First-principles data

At the r2SCAN+rVV10 level, TiWS4 [P312, No. 149] shows a density ρ of 5.17 g cm⁻³, a formation energy ΔE_cp relative to the most competing phases of 37 meV/atom, a cohesive energy (E_coh) of 5.45 eV atom⁻¹ and a D(E_F) of 0.04 per eV per atom.
According to r²SCAN, Ti3BO (010) [Cmcm, No. 63] has a γ_surf of 2.06 J m-2.
According to HSE, B6S [Pbcm] has a calculated smallest direct band-gap energy E_g,dir of 3.77 eV.
According to r²SCAN, Cu4Ti3O8 (12-1) [P2/c, No. 13] has a γ_surf of 0.83 J m-2.
According to r²SCAN, Cu2RhTiO6 [R-3m, No. 166] has a calculated energy band gap of 0.00 eV.
According to r2SCAN+U, CoGaGeO5 [P-1, No. 2] has an enthalpy of formation of -1.76 eV atom⁻¹.
According to r2SCAN+rVV10, K4HgP2 (0001) [R-3m, No. 166] has an ionization potential (IP) of 2.44 eV.
According to r2SCAN+U, BiCuMnGeO6 [Pnma, No. 62] has a spin-spiral energy gain over the lowest collinear state of 0.2 meV per magnetic atom.
According to r²SCAN, Nb6VGe (111) [Pm-3, No. 200] has a γ_surf of 2.31 J m-2.
At the r²SCAN level, W2SiO6 [P21, No. 4] shows a net magnetic moment μ of 0.00 μB/atom.
At the r²SCAN level, CrHfF6 [I4/mmm, No. 139] shows a density ρ of 4.15 g cm⁻³, a formation energy ΔE_cp relative to the most competing phases of 53 meV/atom and a cohesive energy (E_coh) of 5.42 eV atom⁻¹.
At the r2SCAN+U level, TiO2 [P-31m, No. 162] shows an enthalpy of formation of -3.21 eV atom⁻¹. Experimentally, TiO2 (phase not stated) has a formation enthalpy of -944.7 kJ/mol (298 K).
According to r2SCAN+U, InTiF4 [P21/c, No. 14] has a volume per atom of 16.9 A^3/atom.
According to r2SCAN+rVV10, Cu3InO3 [Pnna, No. 52] has an enthalpy of formation of -0.94 eV atom⁻¹.
At the r²SCAN level, NbMo3N4 [P63mc, No. 186] shows an enthalpy of formation of -0.67 eV atom⁻¹.
According to r²SCAN, MgTa2O5 [Cmc21, No. 36] has a density ρ of 8.33 g cm⁻³, a formation energy ΔE_cp relative to the most competing phases of 46 meV/atom and a cohesive energy (E_coh) of 6.91 eV atom⁻¹.
According to r²SCAN, Ba2Ca3O5 [R-3m] has a volume per atom of 16.3 A^3/atom.
At the r²SCAN level, Lu3Fe2AlSi2 [Cmcm, No. 63] shows a K_0 of 92 GPa.
At the r2SCAN+rVV10 level, YBiFeMoO7 (22-1) [Cc, No. 9] shows a γ_surf of 1.00 J m-2.
According to SCAN, GaRuO4 [P-421m, No. 113] has a volume per atom of 10.3 A^3/atom.
According to r2SCAN+U, NiIn2O5 [P42/mbc] has a volume per atom of 11.5 A^3/atom.
According to the learned potential PET-MAD, at its own relaxed structure and not DFT's, celestine (SrSO4) [Pnma] has a mean atomic volume of the MLFF-optimized structure of 12.55 A^3/atom, a ML-potential energy of formation for structures optimised with the same potential of -2.383 eV atom⁻¹ and an energy relative to competing phases from a machine-learning potential at its own optimized geometries of 49 meV/atom. When it is measured, the volume is 12.78 Å³/atom (diffraction) and the formation enthalpy is -345.3 kcal/mol (celestite, 298 K).
According to r²SCAN, ScVO3 (01-12) [R-3, No. 148] has a γ_surf of 1.27 J m-2.
At the r2SCAN+rVV10 level, HgBeSe2 [P41212, No. 92] shows a volume per atom of 22.9 A^3/atom.